{"formula": "orthorhombic Sc3Ru2Cu", "sg": "#65", "xc": "r2SCAN", "calculated VBM–CBM gap [eV]": 0.00}
{"formula": "cubic Pt3Rh", "sg": "#221", "case": "at a pressure of 6 GPa", "xc": "LDA", "calculated VBM–CBM gap [eV]": 0.00}
{"formula": "RbHI2", "sg": "C2/c", "xc": "LAK", "calculated VBM–CBM gap [eV]": 4.13}
{"formula": "corundum V2O3", "sg": "#167", "case": "-1% biaxial strain parallel to (11-20)", "xc": "PBEsol", "calculated VBM–CBM gap [eV]": 0.00, "experimental value": "unstrained V2O3 (C2/c): band gap = 0.6 eV (at an unstated temperature)"}
{"formula": "NiLuZn", "sg": "P-62m", "xc": "HISS", "calculated VBM–CBM gap [eV]": 0.00}
{"formula": "cubic Ba2AlNbO6", "sg": "#225", "case": "uniaxial [111] strain of +2.4%, laterally clamped", "xc": "DSH", "calculated VBM–CBM gap [eV]": 5.48}
{"formula": "α-PbO", "sg": "#129", "xc": "rVV10", "calculated VBM–CBM gap [eV]": 1.20, "experimental value": "band gap = 1.9 eV (tetragonal alpha-PbO, optical measurement)"}
{"formula": "Hg6SSe2Te3", "sg": "P3m1", "xc": "TASK", "calculated VBM–CBM gap [eV]": 0.00}